ordered Ba0.5Ca0.5HgAl (space group P-3m1, No. 164) / r2SCAN / D(E) averaged from about 0.2 eV below to about 0.2 eV above EF: 0.368 states/eV per atom
Zr2PdSi2 (space group P4/mbm, No. 127) / rSCAN / D(E) averaged from about 0.2 eV below to about 0.2 eV above EF: 0.374 states/eV per atom
PtRh (space group R-3m, No. 166) / PBEsol+SOC / D(E) averaged from about 0.2 eV below to about 0.2 eV above EF: 1.562 states/eV per atom / average Fermi velocity: 4.069 10⁵ m/s
TiNbPtAl5 (space group Pmm2, No. 25) / r2SCAN / D(E) averaged from about 0.2 eV below to about 0.2 eV above EF: 0.458 states/eV per atom
CaAuLi (space group Imm2, No. 44), pressurized to 1.5 GPa / HSE06 / D(E) averaged from about 0.2 eV below to about 0.2 eV above EF: 0.387 states/eV per atom
MgPdCuGa (space group F-43m, No. 216) / LDA (VWN) / D(E) averaged from about 0.2 eV below to about 0.2 eV above EF: 0.301 states/eV per atom / average Fermi velocity: 10.94 10⁵ m/s
Pd3MoSe5 (space group R3, No. 146) / HSE06 / D(E) averaged from about 0.2 eV below to about 0.2 eV above EF: 0.328 states/eV per atom
YMn2Ge2 (space group I4/mmm, No. 139) / PBEsol / D(E) averaged from about 0.2 eV below to about 0.2 eV above EF: 0.575 states/eV per atom / spin polarisation near the Fermi level: -25.33 % / maximum site-projected spin moment: 2.017 Bohr magnetons [measured: ordered moment = 2.95 μB (for Mn)]
Hf4P (space group Pm-3m) / WC / D(E) averaged from about 0.2 eV below to about 0.2 eV above EF: 1.050 states/eV per atom
MoRu2 (space group I4/mmm) / PBEsol / D(E) averaged from about 0.2 eV below to about 0.2 eV above EF: 1.258 states/eV per atom / average Fermi velocity: 4.435 10⁵ m/s / Drude ħω_p (rms average over x, y and z): 7.929 eV / basal-plane Drude plasma energy ħω_p: 8.352 eV / c-axis Drude plasma frequency: 7.006 eV / (ρλ)_avg over directions: 4.335 10⁻¹⁶ Ω m²
Sn2PtTe6 (space group P-3m1, No. 164) / LDA (VWN) (remark: doubtful) / D(E) averaged from about 0.2 eV below to about 0.2 eV above EF: 0.413 states/eV per atom
ZrTiAs (space group I4/mmm, No. 139), pressurized to 10 GPa / HSE06 / D(E) averaged from about 0.2 eV below to about 0.2 eV above EF: 0.350 states/eV per atom
Ru5Ni (space group P4/mmm, No. 123) / r2SCAN / D(E) averaged from about 0.2 eV below to about 0.2 eV above EF: 1.211 states/eV per atom
BaAuCuZn (space group R3m) / AM05 / D(E) averaged from about 0.2 eV below to about 0.2 eV above EF: 0.499 states/eV per atom / average Fermi velocity: 6.034 10⁵ m/s
Mo2P3 (space group P-6m2, No. 187), (0001) biaxial strain, ε = +1.5% / r2SCAN / D(E) averaged from about 0.2 eV below to about 0.2 eV above EF: 0.188 states/eV per atom / E_strained − E_unstrained: 6.175 meV per atom / average in-plane stress (σxx + σyy)/2 (tensile > 0): 4.071 GPa
MnCo3 (space group Pm-3m, No. 221) / PBEsol / D(E) averaged from about 0.2 eV below to about 0.2 eV above EF: 1.403 states/eV per atom / average Fermi velocity: 2.705 10⁵ m/s / spin polarisation near the Fermi level: 33.27 % / maximum site-projected spin moment: 2.165 Bohr magnetons [measured: Co0.75Mn0.25 (alloy, Fm-3m): ordered moment = 0.6 μB (for Co, average moment)]
HfTi2C (space group Cmmm), on the lattice of HfTi2O / LDA / D(E) averaged from about 0.2 eV below to about 0.2 eV above EF: 0.831 states/eV per atom / average Fermi velocity: 2.987 10⁵ m/s
CaPdAuAg (space group I-4m2, No. 119) / WC / D(E) averaged from about 0.2 eV below to about 0.2 eV above EF: 0.264 states/eV per atom / average Fermi velocity: 8.689 10⁵ m/s
Sr2Pd (space group I4/mcm) / LDA (VWN) / D(E) averaged from about 0.2 eV below to about 0.2 eV above EF: 0.480 states/eV per atom
Pt (space group P63/mmc, No. 194) / PBEsol / D(E) averaged from about 0.2 eV below to about 0.2 eV above EF: 1.754 states/eV per atom / average Fermi velocity: 3.363 10⁵ m/s / shear modulus (VRH average): 65.15 GPa / Hill-averaged Young's modulus: 181.7 GPa / energy relative to fcc: 30.21 meV per atom / Voigt-Reuss-Hill Poisson ratio ν_VRH: 0.395 [measured: Pt (Fm-3m): Young's modulus = 168 GPa (isotropic); Pt (fcc, Fm-3m): shear modulus = 61 GPa (commercial purity); Pt (phase not stated): Poisson's ratio = 0.39 (polycrystal, annealed, 99.99% pure)]
gamma-TiCu (space group P4/nmm), +4.5% shear strain between [100] and [001] / SCAN / D(E) averaged from about 0.2 eV below to about 0.2 eV above EF: 0.568 states/eV per atom / average Fermi velocity: 3.838 10⁵ m/s
Ba2CeRuO6 (space group Fm-3m, No. 225) / PBEsol / D(E) averaged from about 0.2 eV below to about 0.2 eV above EF: 0.396 states/eV per atom / spin polarisation near the Fermi level: -92.10 % / shear modulus (VRH average): 63.36 GPa / Hill-averaged Young's modulus: 167.1 GPa / Voigt-Reuss-Hill Poisson ratio ν_VRH: 0.318 / polycrystalline longitudinal elastic wave velocity vl: 5.853 km s⁻¹
ScTiAu2 (space group P4/mmm, No. 123) / v2-sregTM / D(E) averaged from about 0.2 eV below to about 0.2 eV above EF: 0.800 states/eV per atom / average Fermi velocity: 3.943 10⁵ m/s / spin polarisation near the Fermi level: 18.89 % / maximum site-projected spin moment: 0.859 Bohr magnetons
SrAl (space group Cmcm, No. 63) / OFR2 / D(E) averaged from about 0.2 eV below to about 0.2 eV above EF: 0.880 states/eV per atom / average Fermi velocity: 3.198 10⁵ m/s